{"formula": "ordered AlAs0.6Sb0.4", "sg": "Cm", "case": "Bi-on-Sb substitution (site 1 of 2), 1/6 substitution", "xc": "PBEsol", "substitution energy [eV]": 0.5}
{"formula": "Al3Ga3P4As2", "sg": "P3m1", "case": "neutral missing Ga atom (site 1 of 3), 48 atoms/cell", "xc": "HSE06", "remark": "doubtful: the moment doesn't fit the electron count, so bands are partly filled on this k-mesh", "theoretical widest gap near the Fermi level [eV]": 1.098, "theoretical gap between filled and empty levels [eV]": 0.000, "net spin moment of the cell [μB]": 1.5, "largest spin moment on one atom [μB]": 0.312}
{"formula": "AlGa5N5As", "sg": "P3", "xc": "PBEsol", "onset of strong absorption (10 per μm) [eV]": 3.176, "reflectance at 589 nm [%]": 24.31, "refractive index at 589 nm": 2.940, "extinction coefficient at 589 nm": 0.115, "refractive index at 193 nm": 2.401, "extinction coefficient at 193 nm": 1.805}
{"formula": "Ti3CrC4", "sg": "R-3m", "case": "Sc substituting for Ti (site 2 of 2), 1 in 12", "xc": "r2SCAN", "remark": "doubtful", "substitution energy [eV]": 1.2}
{"formula": "KHI2", "sg": "I4/mcm", "xc": "PBEsol", "remark": "doubtful", "electron effective mass [electron masses]": 0.29}
{"formula": "CoAg2Ba2O2Se2", "sg": "I4/mmm", "experiment": "band gap 1.49 eV (optical)", "xc": "PBEsol+DMFT", "theoretical band gap [eV]": 1.8}
{"formula": "Cu3Rh3Ir", "sg": "P63/m", "case": "(0001)-oriented surface, 6.5-Å-thick slab", "xc": "r2SCAN", "work function [eV]": 5.1}
{"formula": "Ga2RhSr6", "sg": "P-62m", "case": "(10-10)-oriented surface, 7.6-Å-thick slab", "xc": "r2SCAN", "mean distance to the nearest neighbour [Å]": 3.164, "distance between the film's outermost nuclei [Å]": 6.677, "shortest distance between two atoms [Å]": 3.109}
{"formula": "Cr3Mo4", "sg": "I4/mmm", "case": "(100)-oriented surface, 6.0-Å-thick slab", "xc": "PBEsol", "work function [eV]": 4.1}
{"formula": "Na10Pd5S9O", "sg": "Cm", "case": "close pair", "xc": "HSE06", "theoretical widest gap near the Fermi level [eV]": 2.122, "theoretical gap between filled and empty levels [eV]": 2.122}
{"formula": "A15 Cr3Ge", "case": "Sb-on-Ge substitution, 1/8 substitution", "xc": "r2SCAN", "substitution energy [eV]": 1.5}
{"formula": "Sr5SSe4", "sg": "I4/mmm", "case": "(100) surface, 8.7 Å film", "xc": "PBEsol", "electron affinity [eV]": 2.2}
{"formula": "RuZr6Te2", "sg": "P31m", "xc": "HSEsol", "density of states within about 0.4 eV of the Fermi level [states/eV per atom]": 0.540}
{"formula": "IrMn2Si", "sg": "F-43m", "case": "Ge-on-Si substitution, 1/8 substitution", "xc": "PBEsol+DMFT", "largest lasting moment of a d shell in the paramagnet [μB]": 2.995, "largest instantaneous moment of a d shell [μB]": 3.262}
{"formula": "Ga4Cu3Sr2Ge", "sg": "P-4m2", "xc": "HISS", "density of states within about 0.4 eV of the Fermi level [states/eV per atom]": 0.316}
{"formula": "RuCoNi2", "sg": "P-6m2", "case": "Cu substituting for Ru, 25% Cu", "xc": "PBEsol+DMFT", "largest lasting moment of a d shell in the paramagnet [μB]": 1.058, "largest instantaneous moment of a d shell [μB]": 1.700}
{"formula": "zinc-blende beryllium selenide", "case": "Pt-on-Be substitution, 1/27 substitution", "xc": "r2SCAN", "net spin moment of the cell [μB]": 1.998, "largest spin moment on one atom [μB]": 0.842}
{"formula": "aluminum telluride", "sg": "Cc", "case": "(010)-oriented surface, 12.7-Å-thick slab", "xc": "LDA", "electron affinity [eV]": 4.0}
{"formula": "alpha-zirconium monosilicide", "sg": "Pnma", "case": "(110)-oriented surface, 5.0-Å-thick slab", "xc": "HSE06", "remark": "doubtful: it includes the strain energy of another functional's geometry", "surface energy [J/m²]": 2.0}
{"formula": "Al2SiTe", "sg": "I-42d", "case": "(110)-oriented surface, 18.9-Å-thick slab", "xc": "mBEEF", "remark": "doubtful: it includes the strain energy of another functional's geometry", "surface energy [J/m²]": 0.7}
{"formula": "MnHf3N", "sg": "Cmcm", "case": "(110)-oriented surface, 12.4-Å-thick slab", "xc": "r2SCAN", "remark": "doubtful", "mean distance to the nearest neighbour [Å]": 2.292, "distance between the film's outermost nuclei [Å]": 11.68, "shortest distance between two atoms [Å]": 2.103}
{"formula": "CuAu3Hf2", "case": "thin (110)-oriented layer, approx. thickness 7 Å, Pd instead of the outermost Au", "xc": "BEEF-vdW", "work function [eV]": 4.3}
{"formula": "Cd4PbTe5", "sg": "Imm2", "case": "(100)-oriented surface, 4.6-Å-thick slab", "xc": "HSE06", "ionization energy [eV]": 5.9}
{"formula": "SnMnS3", "sg": "P21/m", "xc": "vdW-DF", "density of states within about 0.4 eV of the Fermi level [states/eV per atom]": 0.328, "spin polarisation near the Fermi level [%]": -14.29, "largest spin moment on one atom [μB]": 3.872}